Calculated properties

triclinic HgZnCd2Mg2Te6 (space group P1) by PBE0 => calculated band gap 2.34 eV
hexagonal Ca-Cd-In compound CaCdIn10 (space group P6/mmm) by DFT-LDA (remark: doubtful) => density of states within about 0.4 eV of the Fermi level 0.415 states/eV per atom
V2TaMoS8 (space group P-6m2), +2.25% biaxial strain in the (0001) plane by PBE+D3(BJ) => density of states within about 0.4 eV of the Fermi level 0.408 states/eV per atom, spin polarisation near the Fermi level -22.02 %, largest spin moment on one atom 0.806 μB, energy relative to the unstrained cell 12.73 meV/atom, mean in-plane stress, positive in tension 5.152 GPa
β-magnesium chloride (space group P-3m1), +1.5% biaxial strain parallel to (0001) by PBEsol+D3(BJ) => calculated smallest direct gap 5.347 eV [experiment: unstrained MgCl2 (R-3m): band gap 9.2 eV]
monoclinic ordered AlTa0.5Nb0.5O4 (space group Cm), -0.75% biaxial strain parallel to (001) by WC => mean electron mass 1.38 electron masses
rhombohedral gold chromium sulfide (AuCrS2) (space group R-3m) by DFT (PBEsol) => net moment 0.00 μB per atom
trigonal selenium by RPBE+D3 => lowest optical phonon at the zone centre (negative if imaginary) 98.44 cm⁻¹
rhombohedral cobalt platinum silicide (CoPt3Si8) (space group R-3m) by BLYP (remark: doubtful: it includes the strain energy of another functional's geometry) => energy of formation -0.23 eV per atom
B4NAsSb2 (space group R3m) by DFT-LDA => volume 13.8 Å³ per atom
monoclinic ScSb3Se3Te3 (space group Cm) by DFT (PBE) (remark: doubtful) => mean electron mass 0.43 electron masses
cubic cesium lead bromide (space group Pm-3m) by revTPSS => volume 42.2 Å³ per atom [experiment: volume 40.45 Å³/atom (diffraction)]
orthorhombic Cu3SSe2 (space group Cmcm) by DFT (PBE) => volume 19.0 Å³ per atom
monoclinic BiSb3Te6 (space group Pm), -3% [010] uniaxial strain by PBE+D3(BJ) => longest distance from Sb to its first shell of neighbours 3.197 Å, mean transverse strain 0.959 %
monoclinic zirconium platinum sulfide (ZrPtS4) (space group P2/m) by rev-vdW-DF2 => calculated band gap 0.58 eV
monoclinic Sb5AlP6 (space group Pm) by DFT (PBE) => density of states within about 0.4 eV of the Fermi level 0.192 states/eV per atom
cubic magnesium osmium hydride (Mg2OsH6) (space group Fm-3m), +2% biaxial strain parallel to (111) by optB88-vdW => lowest optical phonon at the zone centre (negative if imaginary) -206.4 cm⁻¹
orthorhombic lead chloride, +3.6% biaxial strain parallel to (010) by WC (remark: doubtful) => hole mass (harmonic mean over directions) 2.120 m_e
orthorhombic BPO4 (boron phosphate) (space group I222), +3% [100] uniaxial strain by HSE06@PBE => calculated smallest direct gap 8.049 eV
antifluorite sodium sulfide (space group Fm-3m) by PBE+D3(BJ) => volume 22.2 Å³ per atom [experiment: volume 23.39 Å³/atom (diffraction)]
orthorhombic vanadium iridium silicide (VIrSi2) (space group Pmc21) by DFT (PBEsol) => energy of formation -0.43 eV per atom
tetragonal ordered K0.5Na0.5TaO3 (space group P4/mmm) by SevenNet-0 (machine-learned potential) => bulk modulus 189 GPa
orthorhombic iron cobalt boride (FeCoB2) (space group Pmn21), -1.5% biaxial strain parallel to (010) by DFT (PBEsol) => net moment 0.28 μB per atom
trigonal BiI3 (bismuth triiodide) (space group P-3), +1.2% biaxial strain parallel to (0001) by PBE+D3(BJ) => mean electron mass 0.55 electron masses
tetragonal Rh-Co-Pt compound RhCo2Pt3 (space group P4/mmm) by DFT (PBE) => density of states within about 0.2 eV of the Fermi level 1.339 states/eV per atom, spin polarisation near the Fermi level -17.47 %, largest spin moment on one atom 1.977 μB